Crystal, Space group, Case, Method, Remark, Result, measured
Li-Cu-Al compound LiCu₂Al₄, R-3m, -, r2SCAN, -, average volume per atom 14 Å³ per atom, -
Sc₃GeSe₂, Immm, -, r2SCAN, -, ρ 4.90 g cm⁻³; signed distance to the hull of all other phases (positive above) -19 meV atom⁻¹; crystal binding energy relative to isolated atoms 5.11 eV/atom; electronic DOS g(EF) 0.31 per eV per atom, -
Ga₂MgSiP₄, I-42m, -, HSE06, -, E_f -0.5 eV/atom, -
AlB₄ (aluminum boride), P6/mmm, -, r2SCAN, -, ρ 2.97 g cm⁻³; signed distance to the hull of all other phases (positive above) 200 meV atom⁻¹; crystal binding energy relative to isolated atoms 5.52 eV/atom; electronic DOS g(EF) 0.15 per eV per atom, -
Cu2TiTa3O11, Cc, -, r2SCAN+U, -, bulk modulus K 184 GPa, -
Ir₂Os₂SrBaB₄, P-4m2, -, r2SCAN, -, bulk modulus K 105 GPa, -
GdLuO₄, Cm, -, r2SCAN, -, computed Eg 4.2 eV, -
FeNi₃B₂ (iron nickel boride), Fmm2, -, r2SCAN, the magnetic order is undecided, "maximum on-site magnetic moment 2.55 μB; net magnetization 0.68 T; Fermi-level spin polarization magnitude 48 %; lowest energy among non-FM spin configurations, referenced to FM 0.0 meV per magnetic atom", -
Te₈S, C2, "temperature: 300, bands: hse06, carriers: holes, doping: 19", "AMSET without the carriers' screening of phonons (r2SCAN's bands fitted to HSE06's, with spin-orbit coupling)", -, fraction of hole scattering due to polar phonons in the pure crystal at 300 K 67 %; Fröhlich scattering rate for holes in the pristine material at 300 K 15.5 per ps; AMSET thermopower at 300 K for 10¹⁹ cm⁻³ hole doping 199 μV K⁻¹, -
KBa2Sb2O7, I4/mmm, -, r2SCAN, -, computed Eg 0.0 eV, -
Y₂TeO₆, P321, -, r2SCAN, -, magnetic moment 0.0 μB/atom, -
Sr2Nb2O7, Ima2, -, r2SCAN, -, average volume per atom 14 Å³ per atom, Sr2Nb2O7 (Cmc21): volume = 13.58 Å³/atom (diffraction)
NaNi₃CoO₈ (sodium nickel cobalt oxide), R-3m, temperature: 300, "Boltzmann equation in PET-MAD, on a structure that the potential relaxed and DFT didn't", -, "direction-averaged lattice thermal conductivity at 300 K from the phonon BTE with a machine-learning interatomic potential 25.76 W/m-K; MLIP-BTE lattice thermal conductivity κL in the best-conducting direction at 300 K 27.36 W/m-K; smallest principal value of the MLIP-based BTE lattice thermal conductivity tensor at 300 K 22.57 W/m-K; ratio of maximum to minimum directional lattice thermal conductivity at 300 K from the Boltzmann transport equation with a machine learning interatomic potential 1.21; mean lattice contribution to the thermal conductivity at 300 K with all elements monoisotopic (Boltzmann equation, machine-learnt potential) 26.35 W/m-K; mean frequency-normalised phonon linewidth at 300 K from MLIP-based Boltzmann transport 0.57 %", -
Hf₃ZrO₈ (hafnium zirconium oxide), P-42m, -, "r2SCAN, of the electrons alone, at long wavelengths", -, n_max − n_min 0.114; index of refraction 2.194, -
ZnBeSe₂ (zinc beryllium selenide), R3m, "temperature: 300, mass of: Be, mass: 24.3", "Boltzmann equation in r2SCAN+rVV10, with Be's mass set to 24.3", -, "Tr(κph)/3 at T = 300 K from the phonon Boltzmann equation at the r2SCAN level, with one atomic species assigned a different mass 18.66 W/m-K; largest principal value of the r2SCAN BTE lattice thermal conductivity tensor at 300 K with the mass of one element artificially altered 19.53 W/m-K; lattice thermal conductivity along the least conductive direction at 300 K (BTE, r2SCAN, one element's atomic mass modified) 16.92 W/m-K; ratio of κph along the most conductive direction to that along the least conductive at 300 K with one element assigned a different mass (Boltzmann transport, r²SCAN meta-GGA) 1.15; κ_lat (avg., isotopically pure, 300 K, r2SCAN-BTE, mass of one element modified) 20.05 W/m-K; average phonon linewidth-to-frequency ratio at 300 K from the r2SCAN Boltzmann transport equation with the mass of one element modified 0.64 %", -
K₂Ge₂Se₃, C2/m, -, r2SCAN+rVV10, -, average volume per atom 29 Å³ per atom, -
ScNi, Pm-3m, -, r2SCAN, -, ρ 5.53 g cm⁻³; signed distance to the hull of all other phases (positive above) -48 meV atom⁻¹; crystal binding energy relative to isolated atoms 4.81 eV/atom; electronic DOS g(EF) 0.65 per eV per atom, -
Pt₈Zn₃Si₅ (platinum zinc silicide), Pm, -, r2SCAN, -, average volume per atom 15 Å³ per atom, -
Rb₃Au₂Br (rubidium gold bromide), I4/mmm, -, "full matrix elements in PBEsol, on HSE06's bands", -, hole mobility calculated with full matrix elements 6 cm²/(V s), -
MgZr3N4, Pm-3m, -, r2SCAN, -, lowest principal value of ρe-ph at 300 K from the r2SCAN functional 16.82 μΩ cm; resistivity ratio of the least conductive to the most conductive direction at the r2SCAN level 1.00; ρph(77 K) from Ziman's formula with r2SCAN 1.33 μΩ cm; temperature coefficient of the phonon-limited resistivity at 300 K in r2SCAN 0.447 % per K; Drude relaxation time at 300 K (r2SCAN) 7.3 fs; r2SCAN plasma frequency 6.32 eV, -
Ga₄Si₃O₁₂, I-42d, (101) face, r2SCAN, may be polar, surface energy 1.4 J m-2, -
Ga₂In₂ZnAs₄Te, P1, -, r2SCAN+rVV10, -, ρ 5.55 g cm⁻³; signed distance to the hull of all other phases (positive above) 35 meV atom⁻¹; crystal binding energy relative to isolated atoms 3.17 eV/atom, -
Cs3RbHf2O6, Ama2, -, r2SCAN, -, ρ 6.18 g cm⁻³; signed distance to the hull of all other phases (positive above) 4 meV atom⁻¹; crystal binding energy relative to isolated atoms 5.41 eV/atom, -
ZnAu2SnS4, C2/m, temperature: 300, Boltzmann equation in the hybrid HSE06, -, "average κL at 300 K (HSE06, BTE) 3.02 W/m-K; smallest eigenvalue of the HSE06 κl tensor at 300 K 1.77 W/m-K; HSE06 anisotropy ratio (max/min) of the lattice thermal conductivity at 300 K 2.9; mean relative phonon linewidth at 300 K (HSE06) 4.1 %; wave-like tunneling fraction of κL at 300 K from the Boltzmann transport equation with HSE06 5.55 %", -